HfZrAu2 [P4mm] was studied in rev-vdW-DF2, where its density of states within about 0.2 eV of the Fermi energy equals 0.519 states/eV per atom and its mean carrier speed at the Fermi energy equals 4.684 10⁵ m/s.
Within PET-OMat-S (machine-learned potential), NbRu2Cu [P4/mmm, No. 123] is found to have a stiffness matrix element C44 of 149.2 GPa, a νH of 0.296, an aggregate compressional wave velocity VP of 5.833 km/s, a vt (polycrystal) of 3.140 km/s and a ΘD (elastic) of 429.5 K.
TiNi2Pt2 [C2/m, No. 12] was studied in HSE06, where its aggregate compressional wave velocity VP equals 4.825 km/s, its vt (polycrystal) equals 2.249 km/s and its ΘD (elastic) equals 318.3 K.
Within PBEsol, AlZn3 [R-3m] (-3% biaxial strain in the (0001) plane) (remark: doubtful: the k-mesh, or the interpolation on it, may be too coarse) is found to have an energy relative to the unstrained structure of 3.104 meV/atom and an average in-plane normal stress (+ tensile, − compressive) of -0.960 GPa.
Within mBEEF, α-GeTe [R3m] is found to have an average volume per atom of 26.3 Å³ per atom. In the lab, GeTe (Fm-3m) shows a volume of 26.81 Å³/atom (diffraction).
Within LDA, Co3CuAl2 [P4mm, No. 99] (biaxial ε∥ = -3%, (001) plane) is found to have a magnetic moment per atom of 0.36 Bohr magnetons per atom.
ZrIrCuIn [F-43m, No. 216] was studied in PBEsol (remark: without LO-TO splitting), where its top zone-centre optical mode equals 189 cm⁻¹.
Within PET-MAD-S 1.6 (machine-learned potential), HfVTi2N4 [Pmm2] is found to have a G_VRH of 183.4 GPa, a Young's modulus E in the Hill approximation of 446.2 GPa, a νH of 0.216, an aggregate compressional wave velocity VP of 7.915 km/s, a vt (polycrystal) of 4.763 km/s and a ΘD (elastic) of 733.2 K.
TiCoAgCu [F-43m] was studied in LDA (remark: doubtful: it includes the strain energy of another functional's geometry), where its formation energy equals 0.09 eV atom⁻¹.
Within HSE06, AgCuHgSiS4 [I-4, No. 82] is found to have a formation energy of -0.48 eV atom⁻¹.
TiMnRhGe [F-43m, No. 216] was studied in LDA, where its aggregate compressional wave velocity VP equals 6.520 km/s, its vt (polycrystal) equals 3.466 km/s and its ΘD (elastic) equals 495.9 K.
LaYLuF3Br6 [Cm, No. 8] was studied in optPBE-vdW, where its formation energy equals -2.91 eV atom⁻¹.
Zn5CdSe6 [P31m, No. 157] was studied in PBEsol, where its isotropic average of the lattice thermal conductivity tensor at room temperature equals 8.384 W/m·K, its κ_lat ⊥ c at room temperature equals 8.272 W/m·K, its c-axis lattice thermal conductivity at room temperature equals 8.607 W/m·K and its isotopically pure lattice thermal conductivity κ_pure at room temperature, averaged over x, y and z equals 8.598 W/m·K. In experiments on Zn5CdSe6 (alloy, F-43m), the thermal conductivity is 3.946 W/(m K) (295 K, photopyroelectric diffusivity and effusivity).
Cu2Al3GaO8 [R-3m, No. 166] was studied in r2SCAN, where its calculated band gap equals 0.00 eV.
ZrSn2O6 [P-31m, No. 162] was studied in r2SCAN, where its density equals 6.387 g cm⁻³, its average distance from each atom to its closest neighbor equals 2.078 angstrom, its unit-cell edge length a equals 5.276 angstrom, its cell length c equals 4.580 angstrom and its average nearest-neighbor distance at the 6-coordinate Sn site equals 2.071 angstrom.
Within SevenNet-0 (machine-learned potential), FeSi2 [P42/mnm, No. 136] is found to have a formation energy of -0.13 eV atom⁻¹. Experiment gives FeSi2 (Cmce) a formation enthalpy of -18.6 kcal/mol (298 K).
Within EAM (force field), W3Mo3Al2 [P-4m2, No. 115] (remark: doubtful: it relaxed to a cell whose proportions differ from the given one's by over 8%) is found to have a G_VRH of 89.40 GPa, a Young's modulus E in the Hill approximation of 236.1 GPa, a stiffness matrix element C11 of 347.7 GPa, a stiffness matrix element C12 of 144.9 GPa, a stiffness matrix element C13 of 159.3 GPa and a stiffness matrix element C33 of 347.9 GPa.
PbSi2Ge3 [P3m1, No. 156] was studied in LAK, where its density of states within about 0.4 eV of the Fermi energy equals 0.173 states/eV per atom.
Within PET-OMat-S (machine-learned potential), CrB-type YGe [Cmcm, No. 63] (uniaxial strain ε = -3.6% along [100]) (remark: without LO-TO splitting) is found to have a top zone-centre optical mode of 209 cm⁻¹.
ZnGaAlSeS2Te [P1, No. 1] was studied in vdW-DF3-opt2 (remark: doubtful), where its mh* (harmonic average over directions) equals 0.351 m_e.
Within HSE06, AgAuO2 [Pmmm] (on the lattice of AgCuO2) is found to have a density of states within about 0.2 eV of the Fermi energy of 0.102 states/eV per atom.
Within optB88-vdW, NbNO [I41md, No. 109] is found to have an average volume per atom of 13.4 Å³ per atom. In experiments on NbNO (P21/c), the volume is 10.65 Å³/atom (diffraction).
Pb2Fe2OS2F2 [I4/mmm, No. 139] (biaxial ε∥ = -3%, (001) plane) was studied in BEEF-vdW, where its average volume per atom equals 16.7 Å³ per atom.
Within AM05, tetragonal WO3 [P4/ncc, No. 130] (uniaxial strain ε = +3% along [110]) is found to have an energy relative to the unstrained structure of 6.871 meV/atom and a σ_uniaxial (tensile > 0) of 7.426 GPa.
Within HSE06, Cs2MgH4 [I4/mmm, No. 139] (uniaxial strain ε = +0.8% along [100]) is found to have a lowest zone-center optical phonon frequency (negative if imaginary) of 60.27 cm⁻¹.
double perovskite MgLa2GeO6 (at 5 GPa) was studied in r2SCAN, where its calculated minimum direct band gap equals 4.996 eV.
Within vdW-DF-cx, Mn3Ge [Fm-3m, No. 225] is found to have a density of states within about 0.2 eV of the Fermi energy of 0.998 states/eV per atom, a mean carrier speed at the Fermi energy of 1.889 10⁵ m/s, a degree of spin polarisation around EF of 40.73 % and a largest on-site spin moment of 2.793 μ_B. In experiments on Mn3Ge (P63/mmc), the ordered moment is 2.2 μB (for Mn, give or take 0.1, at 10 K, by polarised neutron diffraction, on a single crystal).
Within HSE06+D3(BJ), InTe [P-6m2, No. 187] is found to have a calculated band gap of 0.98 eV. Experimentally, InTe (I4/mcm) has a band gap of 0.22 eV (polycrystal, optical absorption).
Within PET-OMAD-S (machine-learned potential), PbPO2Br [I4mm, No. 107] (remark: without LO-TO splitting) is found to have a top zone-centre optical mode of 471 cm⁻¹.
Within LDA, CaZrO3 [R3c] is found to have a calculated band gap of 4.48 eV.
Within PBEsol, LiIn2SbTe2 [I-4m2, No. 119] (remark: without LO-TO splitting) is found to have a top zone-centre optical mode of 335 cm⁻¹.
K3BiSe4 [C2/m, No. 12] (constrained to the Ag3BiSe4 lattice) was studied in SevenNet-0 (machine-learned potential), where its lowest zone-center optical phonon frequency (negative if imaginary) equals -53.19 cm⁻¹.